Simulation summary

(11-20) GeSi2 surface in P3m1, 5.9 Å film, hydrogen-capped / DFT-LDA / ionization potential (IP) 4.6 eV
Mg3SeO6 in R-3 / MACE-MPA-0+D3(BJ) (machine-learned potential) / cell volume per atom 10 A^3/atom
CdZnSeTe in R3m / DFT (PBE) / a-axis length 4.379 Å / cell length c 21.41 Å
(100) Al2BN3 surface in Cmc21, 13.4 Å film / PBEsol+D3(BJ) / electron affinity χ 2.0 eV
lanarkite (Pb2SO5), substitutional In impurity at the Pb site (5-fold site), 12.5% In / DFT (PBEsol) (remark: doubtful: the cell isn't fully relaxed) / net spin magnetisation per cell 1 μB / highest spin magnetic moment among all atomic sites 0.417 μB
InAlO3 in C2/m / DFT (PBEsol) (remark: doubtful: it includes the strain energy of another functional's geometry) / ΔHf -2.4 eV atom⁻¹
PtPdGeSi in Pmn21, (100) surface, 7.2 Å film / WC / γ_surf 1.6 J m-2
(010) ordered Mg0.25Zn0.75O surface in Cm, 4.9 Å film / PBE0@PBE / electron affinity χ 3.3 eV
LaScAlGaO6 in R3 / MACE-MPA-0 (machine-learned potential) / elastic-constant Debye temperature TD 577.3 K
chromic fluoride (CrF3) in R-3c, neutral vacant F site, 32-atom cell / r2SCAN meta-GGA / average outward relaxation of the first-neighbor shell around the defect -0.007 Å / largest displacement of a host atom 0.068 Å
B6P5N in P31m / DFT (PBEsol) / ΔHf -0.4 eV atom⁻¹
(010) TaWGeSi3 surface in Amm2, 4.6 Å film / MS2 (remark: doubtful: it includes the strain energy of another functional's geometry) / γ_surf 2.2 J m-2
Ni2SbTe2 in P63/mmc / MACE-MPA-0 (machine-learned potential) (remark: doubtful: it includes the strain energy of another functional's geometry) / ΔHf -0.3 eV atom⁻¹
ordered Sn0.2Si0.8C in P3m1, substitutional Bi impurity at the Sn site, 1 in 4 / PBE+D3(BJ) (remark: doubtful: the moment doesn't fit the electron count, so bands are partly filled on this k-mesh) / net spin magnetisation per cell 0.891 μB / highest spin magnetic moment among all atomic sites 0.154 μB
WC-type NbN in P-6m2, neutral O interstitial, 36-atom cell, Nb-rich / MACE-MPA-0 (machine-learned potential) / formation energy E_f 1.5 eV
InGaAl2N4 in Pm / PET-OMAD-S (machine-learned potential) / polycrystalline transverse sound velocity 4.202 km/s / elastic-constant Debye temperature TD 611.1 K
AgBiOCl2 in Cmcm / HSE06@PBE / computed E_gap 2.7 eV
manganese thiophosphate (MnPS3) in C2/m, neutral S-on-P antisite, 30-atom cell / DFT-LDA / net spin magnetisation per cell 1 μB / highest spin magnetic moment among all atomic sites 4.493 μB
YbSi, slab model of the (001) surface, about 8 Å thick, with Sb for the outermost Si / DFT (PBE) / electronic density of states near the Fermi level (within about 0.2 eV) 1.409 states/eV per atom
K in Im-3m / DFT (PBEsol) (remark: doubtful) / cell volume per atom 69 A^3/atom; vs measured: volume 75.62 Å³/atom (diffraction)
(010) In2GaAlAs4 surface in Cm, 8.3 Å film / DFT (PBE) / ionization potential (IP) 4.9 eV
(001) orthorhombic platinum monosilicide surface, 8.9 Å film / PW91 (remark: doubtful: it includes the strain energy of another functional's geometry) / γ_surf 1.5 J m-2
(11-20) MoRu surface in P-6m2, 6.8 Å film / DFT (PBEsol) / work function φ 4.2 eV
ordered Sn0.25Ge0.75 in P63mc, neutral vacant Ge site (next to 3 Ge and 1 Sn), 32-atom cell / DFT (PBEsol) / average outward relaxation of the first-neighbor shell around the defect -0.509 Å / largest displacement of a host atom 1.891 Å